Calculated properties

With DFT (r2SCAN), we obtain for Cr3MnAl2 in P4/mmm an average volume per atom of 13.3 Å³ per atom.
Calculations on Cs2Bi2O5 in Imma with hybrid DFT (HSE06) yield a volumetric mass density of 7.51 g/cm³ and an E_compound − E_competing phases of 130 meV/atom.
With DFT (r2SCAN), we obtain for ordered Mg0.8Zn0.2Se in R3m a fraction of the positive contribution to thermal expansion canceled by modes with negative Grüneisen parameters at 300 K (r2SCAN) of 30 %, an orientationally averaged coefficient of linear thermal expansion α_L at 300 K from fully quasiharmonic r²SCAN calculations of 6.6 ppm/°C and a r2SCAN thermoelastic relaxation strength Δ at 300 K of 3.73 parts per thousand.
Calculations on manganese(II) orthosilicate in R-3 with DFT (r2SCAN) yield a net magnetization of 0.00 μB per atom.
Calculations on the (041) surface of Mg3Au2Zn in Cmmm with DFT (r2SCAN) yield an E_surf of 0.94 J m-2.
Calculations on rubidium tellurite in C2/m with hybrid DFT (HSE06) yield a computed minimum direct band gap of 4.97 eV, a computed E_g (with SOC) of 4.83 eV, a volumetric mass density of 3.98 g/cm³ and an E_compound − E_competing phases of 10 meV/atom.
Calculations on Fe3Ni in Cmmm with DFT (r2SCAN) yield an average volume per atom of 11.5 Å³ per atom.
Calculations on InTa7O19 in P-6c2 with r2SCAN+rVV10 yield an average volume per atom of 12.2 Å³ per atom.
Calculations on the Ba4CuGa3 (001) surface in Pmm2 with r2SCAN+rVV10 yield an E_surf of 0.44 J m-2.
With an independent-particle absorption spectrum (r2SCAN, shifted to HSE06's gap), we obtain for Li2MgGeTe4 in I-42m a computed offset of the absorption edge above E_g of 0.30 eV, an optical anisotropy Δn (589 nm) of 0.128 and a RI at 589 nm of 2.97.
Calculations on Sr2Cu3O5 in Cmmm with harmonic phonons (r2SCAN, with PBEsol+U's Born charges) yield a zero-point energy (ZPE) calculated with r2SCAN of 52.0 meV/atom, a max. phonon freq. (r2SCAN) of 633 cm^-1, a lowest r2SCAN vibrational frequency among modes that double the unit cell (negative for an imaginary mode) of 27 cm^-1, a ratio of upper to lower edge energy of the lowest-energy phonon gap with the r2SCAN meta-GGA (taken as 1 if gapless) of 1 and a harmonic vibrational heat capacity per unit volume at 298 K calculated with r2SCAN of 2.647 MJ/(m³·K).
Calculations on Sc2ZrN2 in Immm with DFT (r2SCAN) yield a volumetric mass density of 4.88 g/cm³, an E_compound − E_competing phases of 70 meV/atom and a DOS at the Fermi level of 0.51 per eV per atom.
Calculations on the Ta2V3Ge (11-23) surface in P63/mmc with DFT (r2SCAN) yield an E_surf of 2.75 J m-2.
With r2SCAN+U, we obtain for Cu3Mo2O9 in P-1 a computed minimum direct band gap of 2.11 eV and a computed E_g (with SOC) of 2.09 eV.
With r2SCANh, we obtain for zinc silicate in Pbca an average volume per atom of 11.4 Å³ per atom. When Zn2SiO4 (R-3) is measured, the volume is 12.42 Å³/atom (diffraction).
Calculations on Ni4InSb in P-6m2 with r2SCAN+rVV10 yield an average volume per atom of 13.4 Å³ per atom.